Calculated properties

formula; space group; case; experiment; theory; computed lowest direct bandgap [eV]
trigonal magnesium zinc oxide MgZn5O6; P3m1, trigonal; +2% biaxial strain in the (0001) plane; -; PBE0@PBE; 3.409
Al2CS; P3m1; -; -; HSE06; 3.335
rhombohedral WSSe; R3m, rhombohedral; -; WSSe (alloy, P63/mmc): optical gap = 1.77 eV (1 layer, micro-photoluminescence peak); HSE06@PBE; 2.389
trigonal magnesium silicon nitride; P3m1, trigonal; -; MgSiN2 (Pna21): smallest direct gap = 6.35 eV (film, optical transmittance); GW (G0W0@PBE); 2.773
trigonal cadmium zinc sulfide CdZnS2; P3m1, trigonal; -; -; GLLB-SC; 2.550
1T-hafnium disulphide; P-3m1, trigonal; -; -; HSE06@PBE; 2.808
SnGeS2; -; sheet, on the lattice of SnGeSe2; -; HSE06@PBE; 2.227
tetragonal yttrium scandium indium nitride YSc2InN4; P4mm, tetragonal; at 5 GPa; -; PBE; 0.414